First-principles data

At the GW (G₀W₀@PBE) level, ordered Ge0.75Si0.25 [P3m1] (remark: doubtful: the step to a band edge, which was taken from another method's bands, may not hold here) shows a calculated E_gap of 0.69 eV. At the GW (G₀W₀@PBE) level, HfSiO4 [F-43m] shows a calculated E_gap of 7.09 eV. Experimentally, HfSiO4 (amorphous) has a band gap of 6.0 eV. At the GGA-PBEsol level, a two-dimensional (2D) nanosheet of ZrSeS shows a calculated E_gap of 0.76 eV. According to GFN1-xTB (tight binding), W4S3Se4Te [P3m1] (at p = 0.5 GPa) has a calculated E_gap of 0.72 eV. At the optB88-vdW level, dolomite-type CaB2SnO6 shows a calculated E_gap of 3.73 eV. According to r2SCAN meta-GGA, Hf2ZrTiO8 [P-42m] has a calculated E_gap of 3.84 eV. According to GW (G₀W₀@LDA), wurtzite InP [P63mc] (ε_[0001] = +1.5%, uniaxial) has a calculated E_gap of 0.92 eV. As measured, InP (P63mc) has a band gap of 1.42 eV (nanostructure, 300 K, photoluminescence). According to r2SCAN meta-GGA, BaSrFe4Se6 [Amm2] (in the ferromagnetic phase) has a calculated E_gap of 0.00 eV. At the HSE06@PBE level, LiHS [Pmc21] (ε_[010] = -2%, uniaxial) shows a calculated E_gap of 4.58 eV. At the GGA-PBE level, TlGaPAs [Pmm2] (+1.5% biaxial strain in the (001) plane, other dimensions held) shows a calculated E_gap of 0.00 eV. At the HSE06@PBE level, ordered In0.5Al0.5N [P3m1] (+0.75% biaxial strain parallel to (0001)) shows a calculated E_gap of 2.17 eV. In experiments on In0.5Al0.5N (alloy, wurtzite, P63mc), the optical gap is 2.56 eV (film, sputtered on sapphire, degenerate n-type 10^20-10^21 cm-3, Burstein-Moss shifted). At the vdW-DF level, RhCo [P-6m2] (-2.4% biaxial strain parallel to (10-10)) shows a calculated E_gap of 0.00 eV. At the GGA-PBEsol level, ordered Cs0.5Na0.5F [R-3m] (+0.5% biaxial strain parallel to (0001)) shows a calculated E_gap of 5.31 eV. At the GGA-PBEsol level, ordered Sn0.125Si0.375Ge0.5 [Amm2] (ε_[010] = -1.2%, uniaxial) (remark: doubtful: the gap is so narrow that the bands may be crossed or inverted) shows a calculated E_gap of 0.02 eV. According to GW (G₀W₀@PBE), MgCd2ZnS4 [P3m1] (-3.6% uniaxial strain along [11-20]) has a calculated E_gap of 2.52 eV. According to optB88-vdW, W2Mo2Se3Te5 [Pm] (+1.5% uniaxial strain along [010], other dimensions held) has a calculated E_gap of 0.00 eV. According to GGA-PBE, ordered PdSi0.5Ge0.5 [Pmc21] has a calculated E_gap of 0.00 eV. According to HSE06@PBE, ilmenite CdSnO3 (-1.5% biaxial strain parallel to (0001)) has a calculated E_gap of 2.82 eV. As measured, unstrained CdSnO3 (ilmenite, R-3) has a band gap of 3.07 eV. At the DFT-LDA level, KNa2PS4 [I-42m] (using the KAg2PS4 cell parameters) shows a calculated E_gap of 2.27 eV. According to rev-vdW-DF2, Al2ZrO5 [Cmcm] (+3% biaxial strain in the (001) plane) has a calculated E_gap of 4.70 eV. At the GW (G₀W₀@PBE) level, NbSe2Br2 [C2/m] (+3.6% biaxial strain parallel to (001)) shows a calculated E_gap of 1.23 eV. According to GW (G₀W₀@PBE), AgBr [Fm-3m] (on the lattice of AgCl) has a calculated E_gap of 1.76 eV. Measurements on unstrained AgBr (Fm-3m) find a band gap of 2.69 eV (single crystal, indirect). According to DFT-LDA, SiGe [P3m1] (+3.6% uniaxial strain along [11-20], other dimensions held) (remark: doubtful: the gap is so narrow that the bands may be crossed or inverted) has a calculated E_gap of 0.08 eV. Experiment gives Si0.5Ge0.5 (alloy, amorphous) an optical gap of 1.43 eV (film, hydrogenated a-Si,Ge:H, about 50 at.% Ge, magnetron sputtered, Tauc plot). At the GGA-PBE level, YAg3B [Pm-3m] shows a calculated E_gap of 0.00 eV. At the GGA-PBE level, TaSi2CGe2 [P3m1] (-4.5% biaxial strain parallel to (0001)) shows a calculated E_gap of 0.00 eV. At the GGA-PBE level, NiCu4Al2 [R3m] (+1.5% biaxial strain in the (0001) plane) shows a calculated E_gap of 0.00 eV. According to GLLB-SC, YScNb2O8 [P2] (+1.5% biaxial strain parallel to (001)) has a calculated E_gap of 6.05 eV. According to GGA-PBE, Mg2Hg3STe4 [Cm] has a calculated E_gap of 0.23 eV. According to DFT-LDA, SnPtS4 [P2/m] (+0.5% biaxial strain parallel to (100)) has a calculated E_gap of 0.53 eV. At the PBE+D3 level, In3GaSe2S2 [P3m1] (-1.5% biaxial strain parallel to (0001)) shows a calculated E_gap of 0.75 eV. At the HSEsol level, ZrSe2 [P42/nmc] shows a calculated E_gap of 1.11 eV. When ZrSe2 (1T, P-3m1) is measured, the band gap is 1.2 eV. At the TPSS level, Bi2Sb4Te9 [P-3m1] (-4.5% biaxial strain parallel to (0001)) (remark: doubtful: the gap is so narrow that the bands may be crossed or inverted) shows a calculated E_gap of 0.09 eV.